As measured, Mn2LiO4 (Fd-3m) has a band gap of 1.2 eV. When Mn2LiO4 (Imma, no. 74) is calculated with r2SCAN meta-GGA, the computed band gap is 0.40 eV.
When LuLiRb2F6 (P63mc, no. 186) is calculated with HSE06 hybrid DFT, the computed band gap is 8.59 eV.
We ran r2SCAN meta-GGA on Mo2ScCsO8 (P-3m1, no. 164) and found that its computed band gap is 4.13 eV.
When layered NbLiO2 is calculated with r2SCANh, the computed band gap is 2.40 eV.